Calculated properties

Calculations on β-Fe2PO5 (I41/amd) (at 5 GPa) with SevenNet-l3i5 (machine-learned potential) yield an average volume per atom of 11.2 Å³ per atom. Measurements on Fe2PO5 (I41/amd) at ambient pressure find a volume of 11.13 Å³/atom (17 K, diffraction).
Calculations on Zr$_{2}$MnCoSe$_{2}$ (R3m) with DFT-LDA yield a calculated electronic band gap of 0.00 eV.
With PET-OMat-S (machine-learned potential), we obtain for CrTi3MoN5 (I4mm) (remark: not the ground state) a C$_{44}$ of 52.34 GPa, an isotropic Poisson ratio (VRH) of 0.326, a v$_{L}$ (polycrystal) of 8.041 km s⁻¹, an aggregate shear-wave velocity V$_{S}$ of 4.088 km s⁻¹ and a Debye temperature derived from elastic moduli of 643.1 K.
Calculations on Fe$_{4}$Co$_{3}$Pd (Cmmm) with EAM (force field) yield a bulk elastic modulus of 186 GPa.
With MACE-MPA-0 (machine-learned potential), we obtain for CaSrSn2O6 (P4/mmm) a shear modulus (VRH average) of 82.60 GPa, a Young's modulus E in the Hill approximation of 208.4 GPa, a C$_{11}$ of 279.7 GPa, a C$_{12}$ of 79.65 GPa, a C$_{13}$ of 77.46 GPa and a C$_{33}$ of 282.8 GPa.
Calculations on TiNbN$_{2}$ (C2/m) (+0.75% uniaxial deformation along [010]) with DFT (PBEsol) yield a maximum first-shell N–neighbour separation r$_{max}$ of 2.193 Å and an average Poisson strain of -0.212 %.
With DFT (PBE), we obtain for In$_{5}$P$_{3}$As$_{2}$ (I-4m2) (+0.5% uniaxial deformation along [100]) an E(ε) − E(0) of 0.152 meV per atom and a uniaxial stress σ (positive in tension) of 0.366 GPa.
Calculations on wurtzite AlAs (P63mc) (+1.2% biaxial strain in the (10-10) plane) with GFN1-xTB (tight binding) yield an average volume per atom of 22.0 Å³ per atom. Measurements on unstrained AlAs (F-43m) find a volume of 22.67 Å³/atom (diffraction).